[r2SCAN] rutile SnO2 in P42/mnm (remark: doubtful): atomic volume = 12.1 Å³ per atom [expt.: volume = 11.92 Å³/atom (diffraction)]
[PBE] nickel (Ni): bulk modulus = 195 GPa [expt.: bulk modulus = 186 GPa (isothermal)]
[SevenNet-0 (machine-learned potential)] AuInMn3O8 in Cm (remark: without LO-TO splitting): maximum zone-center phonon frequency (no LO-TO splitting) = 560 cm⁻¹
[PBEsol] Sr2AsF in P4/mmm, -1% (001) biaxial strain: ΔE vs. the undeformed cell = 2.615 meV atom⁻¹, average in-plane normal stress (+ tensile, − compressive) = -1.546 GPa
[PBE+D3(BJ)] WMoS4 in Pm, -1.2% biaxial strain in the (001) plane: maximum distance from W to its first-shell neighbors = 2.760 Å, relative change in the (001) interplanar spacing = 1.198 %
[PBEsol] KInTi2O6 in P4/mmm, at 5 GPa: electron effective mass = 1.13 m0
[PBEsol] In3Ga3Sb2As4 in Pm: mean distance d_avg of the 4 nearest atoms from the Sb site = 2.711 Å
[PET-MAD-S 1.6+D3(BJ) (machine-learned potential)] ordered GaSe0.5S0.5 in P-6m2, uniaxially strained by -2.4% along [11-20]: atomic volume = 22.5 Å³ per atom
[PBEsol+D3(BJ)] indium monoantimonide-IV in Cmcm (remark: doubtful: it includes the strain energy of another functional's geometry): ΔE relative to the ZB phase = -24.37 meV atom⁻¹
[r2SCAN] WNbCSi in R3m: density of electronic states g(E) within roughly 0.2 eV on either side of the Fermi level = 0.744 states/eV per atom, mean carrier speed at the Fermi energy = 4.051 10⁵ m/s
[PBEsol] ordered Sc0.5In0.5N in P-6m2, uniaxially strained by +3.6% along [0001]: mean transverse normal strain = -0.872 %
[PBE+D3(BJ)] ZrPtS4 in P2/c: atomic volume = 20.1 Å³ per atom
[PBEsol] LiLuO2 in I4_1/amd (remark: without LO-TO splitting): maximum zone-center phonon frequency (no LO-TO splitting) = 523 cm⁻¹
[r2SCAN] VNb2CN2 in P-3m1: density of electronic states g(E) within roughly 0.2 eV on either side of the Fermi level = 0.632 states/eV per atom, spin polarization P close to the Fermi level = 50.63 %, largest atomic spin magnetic moment = 1.724 μB
[SevenNet-l3i5 (machine-learned potential)] Li2InCl5 in I4/m: formation energy = -1.42 eV/atom
[SevenNet-l3i5 (machine-learned potential)] Mg3ZnSe4 in Cm: formation energy = -1.11 eV/atom